AuGa [Pnma], (100) slab, 9.3 Å film by PBE => surface formation energy 0.72 J/m^2
CuI-V by PBE+D3(BJ) => atomic volume 25.4 A^3/atom [measured: CuI (F-43m): volume 27.74 Å³/atom (diffraction)]
W2Mo3S3Se7 [Cm] by optB88-vdW (remark: doubtful) => electron effective mass 0.64 mₑ
kesterite Cu2ZnSnS4, neutral missing Cu atom (v_Cu) (site 2 of 2), 32-atom cell, from the pure elements by PET-OMat-S (machine-learned potential) => formation energy E_f 0.64 eV
WSeTe [P63mc] by HSE06@PBE => computed lowest direct band-gap energy E_dir 1.687 eV
CoCu3Sn4 [P-3m1] by SevenNet-l3i5 (machine-learned potential) => arithmetic mean of the Voigt and Reuss shear moduli 16.93 GPa, Young's modulus (Voigt–Reuss–Hill average) 47.82 GPa, elastic stiffness constant C11 105.2 GPa, elastic stiffness constant C12 94.44 GPa, elastic stiffness constant C13 71.51 GPa, elastic stiffness constant C33 134.1 GPa
InS [C2/m], neutral In vacancy, under +1% of biaxial strain in the (001) plane, 36-atom cell by PBE+D3(BJ) => mean radial displacement of the defect's first coordination shell (positive outward) 0.114 angstrom, maximum host-atom displacement 0.596 angstrom
theta-Al2Cu, (100) slab, 9.1 Å film by PBE (remark: doubtful: the k-mesh, or the interpolation on it, may be too coarse) => shortest interatomic distance 2.420 angstrom
Hf3Sn3O2 [P-62m] by PBEsol => enthalpy of formation -1.31 eV/atom
CdHgTe2 [P3m1], (11-20) slab, 4.6 Å film by r2SCAN => electron affinity 3.38 eV
Mg3ZnO4 [Cmmm], Li incorporated on the Zn sublattice (Li_Zn), 1 in 4 by PBE => computed maximum bandgap in the neighbourhood of the Fermi energy 3.580 eV, computed occupied-unoccupied gap 0.000 eV
Ca2GeO4 [P21/c], neutral missing O atom (v_O) (site 4 of 4), 28-atom cell by PBEsol => computed maximum bandgap in the neighbourhood of the Fermi energy 2.954 eV, computed occupied-unoccupied gap 2.954 eV
CoNiCu [P3m1], (11-20) slab, 6.2 Å film by PBE => electron work function 4.08 eV
ZrTiSi4 [F222], (110) slab, 8.6 Å film by LDA => electron work function 4.20 eV
BN [P-6m2], nanosheet, 5 layers by rev-vdW-DF2 => E_vac − E_VBM 5.95 eV
HfSnSiGeO8 [Cmm2] by r2SCAN => enthalpy of formation -2.46 eV/atom
Ru4CoNiAl6 [Cmmm], (010) slab, 18.5 Å film by PBEsol => mean NN distance 2.513 angstrom, z_max − z_min of the slab's atomic positions 16.43 angstrom, shortest interatomic distance 2.480 angstrom
NaTl-type LiZn [Fd-3m], (111) slab, 10.5 Å film by PBEsol => D(E) averaged from about 0.2 eV below to about 0.2 eV above EF 0.501 states/eV per atom
TaWMo2 [Fm-3m] by PBEsol => cell length a 6.333 angstrom, D_calc 14.56 g cm⁻³, mean NN distance 2.742 angstrom, shortest interatomic distance 2.742 angstrom
RuRhAl2 [P4/mmm], (110) slab, 4.2 Å film by r2SCAN (remark: doubtful: it includes the strain energy of another functional's geometry) => surface formation energy 2.48 J/m^2
Nb2CSn MAX phase [P63/mmc], Pb substituting for Sn, 1 in 8 by PBEsol => substitutional energy 0.71 eV
CdO, film, in (10-10) orientation,, about 12 Å thick, with Ni for the outermost Cd by LDA => net spin moment 0.24 μ_B/atom
Ga2AlPAs2 [Cm], Cd incorporated on the Al sublattice (Cd_Al), under -1% of biaxial strain in the (001) plane (on the ordered crystal's own axes), 25% Cd by PW91 => computed maximum bandgap in the neighbourhood of the Fermi energy 1.046 eV, computed occupied-unoccupied gap 0.000 eV
CuInSSe [Cc], (010) surface, 12.1 Å film by revPBE+D3(BJ) => E_vac − E_VBM 4.85 eV
VNbSe4 [P-6m2], Mo incorporated on the Nb sublattice (Mo_Nb), 1 in 4 by PBE (remark: doubtful: it includes the strain energy of another functional's geometry) => substitutional energy 0.62 eV
Sc2ZnAl [Fm-3m], (110) slab, 9.4 Å film by BLYP (remark: doubtful) => D(E) averaged from about 0.2 eV below to about 0.2 eV above EF 0.916 states/eV per atom
ZrTi2N3 [Immm] by PET-OMAD-S (machine-learned potential) (remark: without LO-TO splitting) => highest phonon wavenumber at q = 0 (without LO–TO splitting) 587 1/cm
LiMoC2 [R-3m], (11-20) slab, 6.1 Å film by LDA => D(E) averaged from about 0.2 eV below to about 0.2 eV above EF 0.256 states/eV per atom
SiGe [P1], Al incorporated on the Si sublattice (Al_Si) (site 3 of 4), 1 in 16 by AM05 => substitutional energy 0.77 eV
Ti2SiGe [C2/m], (100) slab, 4.3 Å film by LDA => surface formation energy 1.23 J/m^2
SnZrS2Se2, nanosheet by PBEsol (remark: doubtful) => D(E) averaged from about 0.4 eV below to about 0.4 eV above EF 0.166 states/eV per atom
Hf4ZrTi3S16 [P-3m1], neutral Li interstitial defect (Li_i), 24-atom cell by optB88-vdW (remark: doubtful) => total magnetization of the cell 0.024 Bohr magnetons, largest on-site spin moment 0.006 Bohr magnetons